Computed values

1. LaAgTe2 (P2/m): r²SCAN+rVV10 modulus of rigidity (G) 14 GPa, modulus of elasticity in tension 37 GPa
2. ordered Mg₀.₈Zn₀.₂Se (#4): r²SCAN+rVV10 modulus of rigidity (G) 18 GPa, modulus of elasticity in tension 49 GPa
3. Lu (P63/mmc): r²SCAN+rVV10 modulus of rigidity (G) 37 GPa, modulus of elasticity in tension 89 GPa [measured: shear modulus 27.1 GPa, Young's modulus 68.6 GPa (CRC handbook value)]
4. In3Te4 (R-3m): r²SCAN+rVV10 modulus of rigidity (G) 6 GPa, modulus of elasticity in tension 16 GPa
5. CdK₆Te₄ (#186): r²SCAN modulus of rigidity (G) 7 GPa, modulus of elasticity in tension 19 GPa
6. Sc3PbS (Cmcm): r²SCAN modulus of rigidity (G) 39 GPa, modulus of elasticity in tension 100 GPa
7. RbLiSe (P4/nmm): r²SCAN+rVV10 modulus of rigidity (G) 14 GPa, modulus of elasticity in tension 36 GPa
8. VNi12Ge3 (Im-3m): r²SCAN modulus of rigidity (G) 100 GPa, modulus of elasticity in tension 260 GPa
9. GdO₂Rb (#166): r²SCAN modulus of rigidity (G) 48 GPa, modulus of elasticity in tension 120 GPa
10. O₆ThY₃ (#11): r²SCAN modulus of rigidity (G) 70 GPa, modulus of elasticity in tension 184 GPa
11. GdMo₅O₈ (#14): r²SCAN modulus of rigidity (G) 89 GPa, modulus of elasticity in tension 232 GPa
12. Zr2CuGe2 (C2/m): r²SCAN modulus of rigidity (G) 81 GPa, modulus of elasticity in tension 204 GPa
13. HfTaN (P3m1): r²SCAN modulus of rigidity (G) 136 GPa, modulus of elasticity in tension 345 GPa
14. AuZr (#123): r²SCAN modulus of rigidity (G) 40 GPa, modulus of elasticity in tension 108 GPa
15. V2WCr (Immm): r²SCAN modulus of rigidity (G) 58 GPa, modulus of elasticity in tension 161 GPa
16. muriate of potash: r²SCAN modulus of rigidity (G) 10 GPa, modulus of elasticity in tension 26 GPa [measured: shear modulus 9.6 GPa (polycrystal, 298 K), Young's modulus 25 GPa (cubic, polycrystal, 293 K)]
17. AgC₂O₂ (#14): r²SCAN+rVV10 modulus of rigidity (G) 12 GPa, modulus of elasticity in tension 32 GPa
18. C₂GaInV₄ (#187): r²SCAN modulus of rigidity (G) 121 GPa, modulus of elasticity in tension 296 GPa
19. Gd₇Nb₈O₃₂Y (#5): r²SCAN modulus of rigidity (G) 60 GPa, modulus of elasticity in tension 158 GPa
20. zirconium monosulfide (#194): r²SCAN+rVV10 modulus of rigidity (G) 81 GPa, modulus of elasticity in tension 206 GPa
21. ScHf6N (C2/c): r²SCAN modulus of rigidity (G) 72 GPa, modulus of elasticity in tension 179 GPa
22. Ga₂GeLa₂ (#63): r²SCAN modulus of rigidity (G) 46 GPa, modulus of elasticity in tension 113 GPa
23. AlGa₇Gd₈O₂₄ (#2): r²SCAN modulus of rigidity (G) 94 GPa, modulus of elasticity in tension 242 GPa
24. As₂OY₄ (#139): r²SCAN+rVV10 modulus of rigidity (G) 48 GPa, modulus of elasticity in tension 124 GPa